Simulation summary

rock-salt hafnium mononitride (space group Fm3̄m) by anisotropic Eliashberg theory in PBEsol => superconducting temperature by anisotropic Eliashberg theory 7.7 K; vs measured: superconducting temperature = 8.8 K (B1 (NaCl))
ThRhP (space group I4₁md) by anisotropic Eliashberg theory in PBEsol => superconducting temperature by anisotropic Eliashberg theory 4.9 K
Ca₂TlGa (space group Fm3̄m) by anisotropic Eliashberg theory in PBEsol => superconducting temperature by anisotropic Eliashberg theory 0.7 K
NbGa₃ (space group I4/mmm) by anisotropic Eliashberg theory in PBEsol => superconducting temperature by anisotropic Eliashberg theory 0.0 K
Y₂Rh₃Si (space group R3̄m) by anisotropic Eliashberg theory in PBEsol => superconducting temperature by anisotropic Eliashberg theory 0.7 K
YScMg2 (space group Fm-3m) by anisotropic Eliashberg theory in PBEsol => superconducting temperature by anisotropic Eliashberg theory 0.0 K
Sc₂BeZn₃ (space group R3̄m) by anisotropic Eliashberg theory in PBEsol => superconducting temperature by anisotropic Eliashberg theory 2.2 K
BaRhIrAs₂ (space group I4̄m2) by anisotropic Eliashberg theory in PBEsol => superconducting temperature by anisotropic Eliashberg theory 1.3 K
NaCl-type tin antimonide by anisotropic Eliashberg theory in PBEsol => superconducting temperature by anisotropic Eliashberg theory 1.7 K; vs measured: SnSb (phase not stated): superconducting temperature = 2.37 K
LaNiN (space group P42/mmc) by anisotropic Eliashberg theory in PBEsol => superconducting temperature by anisotropic Eliashberg theory 0.9 K
B2 LuAu (space group Pm-3m) by anisotropic Eliashberg theory in PBEsol => superconducting temperature by anisotropic Eliashberg theory 0.4 K; vs measured: superconducting temperature = 0.35 K
ZrBeB (space group Immm) by anisotropic Eliashberg theory in PBEsol => superconducting temperature by anisotropic Eliashberg theory 0.6 K
C14 Laves phase ScTc₂ (space group P6₃/mmc) by anisotropic Eliashberg theory in PBEsol => superconducting temperature by anisotropic Eliashberg theory 19.7 K; vs measured: superconducting temperature = 10.9 K
LaPt₃Si (space group P4mm) by anisotropic Eliashberg theory in PBEsol => superconducting temperature by anisotropic Eliashberg theory 1.0 K; vs measured: superconducting temperature = 0.6 K
SrAcTl2 (space group Fm-3m) by anisotropic Eliashberg theory in PBEsol => superconducting temperature by anisotropic Eliashberg theory 2.2 K
MgTlIn2 (space group P4/mmm) by anisotropic Eliashberg theory in PBEsol => superconducting temperature by anisotropic Eliashberg theory 1.9 K
SrAu2GaSi (space group P4/nmm) by anisotropic Eliashberg theory in PBEsol => superconducting temperature by anisotropic Eliashberg theory 1.3 K
MgPtAl₂ (space group Cmcm) by anisotropic Eliashberg theory in PBEsol => superconducting temperature by anisotropic Eliashberg theory 0.0 K
TiMo (space group Cmmm) by anisotropic Eliashberg theory in PBEsol => superconducting temperature by anisotropic Eliashberg theory 6.9 K; vs measured: Ti0.5Mo0.5 (alloy, β, Im-3m): superconducting temperature = 1.8 K (polycrystal, quenched from 1100 °C, magnetic)
ThPd₂B₂C (space group I4/mmm) by anisotropic Eliashberg theory in PBEsol => superconducting temperature by anisotropic Eliashberg theory 12.0 K; vs measured: superconducting temperature = 14.5 K (LuNi2B2C type)
HfTi₂ (space group P6/mmm) by anisotropic Eliashberg theory in PBEsol => superconducting temperature by anisotropic Eliashberg theory 1.1 K
RhZnSb (space group F-43m) by anisotropic Eliashberg theory in PBEsol => superconducting temperature by anisotropic Eliashberg theory 4.5 K
BaIn₂ (space group Imma) by anisotropic Eliashberg theory in PBEsol => superconducting temperature by anisotropic Eliashberg theory 0.0 K
ThCr2Si2-type YIr₂Si₂ by anisotropic Eliashberg theory in PBEsol => superconducting temperature by anisotropic Eliashberg theory 0.0 K; vs measured: YIr2Si2 (P4/nmm): superconducting temperature = 2.52 K (by heat capacity, on a polycrystal)
LaThBe4Si4 (space group P4/mmm) by anisotropic Eliashberg theory in PBEsol => superconducting temperature by anisotropic Eliashberg theory 3.2 K
LaAgSi2 (space group Cmcm) by anisotropic Eliashberg theory in PBEsol => superconducting temperature by anisotropic Eliashberg theory 0.0 K
Pd₂SbI₂ (space group R3m) by anisotropic Eliashberg theory in PBEsol => superconducting temperature by anisotropic Eliashberg theory 0.2 K
Zr₂NbCN₂ (space group I4/mmm) by anisotropic Eliashberg theory in PBEsol => superconducting temperature by anisotropic Eliashberg theory 5.7 K
RbBa₂O (space group Cmme) by anisotropic Eliashberg theory in PBEsol => superconducting temperature by anisotropic Eliashberg theory 0.0 K
Ni₅GaP (space group P4/mmm) by anisotropic Eliashberg theory in PBEsol => superconducting temperature by anisotropic Eliashberg theory 0.0 K
Ca₂Co₂AlC (space group Immm) by anisotropic Eliashberg theory in PBEsol => superconducting temperature by anisotropic Eliashberg theory 9.8 K
Li2CaGe2 (space group R-3m) by anisotropic Eliashberg theory in PBEsol => superconducting temperature by anisotropic Eliashberg theory 0.0 K